Simulation summary

formula	symmetry	system	method	remark	result	observed
wurtzite GaP	-	-	DFT-LDA	-	volume per atom 20 Å³/atom	GaP (F-43m): volume = 20.24 Å³/atom (diffraction)
B19 NbPt	-	uniaxially strained by +0.8% along [001]	SG4	-	lowest q = 0 optical phonon frequency ν_opt (minus sign if imaginary) 94.25 cm^-1	-
Mo6B3C	Amm2	-	vdW-DF	-	formation energy per atom -0.2 eV atom⁻¹	-
OTi6	P-31m, no. 162	-	PBEsol+DMFT	-	largest persistent d-electron local moment in the paramagnet 0.139 Bohr magnetons; instantaneous d-shell moment (maximum over sites) 1.648 Bohr magnetons; mass enhancement m*/m 1.248	-
Sc4SbGaN2	P-6m2	-	optB86b-vdW	-	formation energy per atom -1.4 eV atom⁻¹	-
K3HCl2	P-3m1	-0.75% uniaxial strain along [11-20]	DFT-LDA	-	calculated smallest direct gap 3.860 eV	-
CuInOS	C2/m, no. 12	-	DFT (PBEsol)	-	Voigt–Reuss–Hill shear modulus 19.81 GPa; polycrystalline Young's modulus (Hill) 55.45 GPa; max. Γ phonon freq. (computed cell) 600.9 cm^-1; ΔE_mix vs. R-3m CuInO2 and R-3m CuInS2 42.17 meV per atom; νH 0.399; longitudinal wave speed cL in a polycrystal 4.671 km s⁻¹	-
ordered CuIn0.5Al0.5SSe	P1, no. 1	-	MACE-MPA-0 (machine-learned potential)	-	formation energy per atom -0.6 eV atom⁻¹	-
ordered Cs1.5Rb0.5LiP	Pm, no. 6	+3% [100] uniaxial strain, lateral dimensions fixed	DFT (PBEsol)	-	lowest q = 0 optical phonon frequency ν_opt (minus sign if imaginary) 35.65 cm^-1	-
ZrTe	P4/nmm	-2.4% biaxial strain in the (001) plane	HSE06+D3(BJ)	doubtful	strain energy 20.68 meV per atom	-
NPtTa3	Pm-3m, no. 221	-	DFT (PBEsol)	-	B0 280 GPa	-
Au5In	P-6m2, no. 187	-	r2SCAN meta-GGA	-	ρ(300 K) 9 uOhm cm	-